DFT results

PET-MAD-S 1.6 (machine-learned potential) run on TiP-type zirconium monoarsenide, -1% biaxial strain in the (0001) plane finished: volume = 20 Å^3/atom; vs expt.: unstrained ZrAs (P63/mmc): volume 20.16 Å³/atom (diffraction)
r2SCAN run on Al1 Ga1 Sb2 in P-4m2 finished: conduction-band effective mass = 0.13 mₑ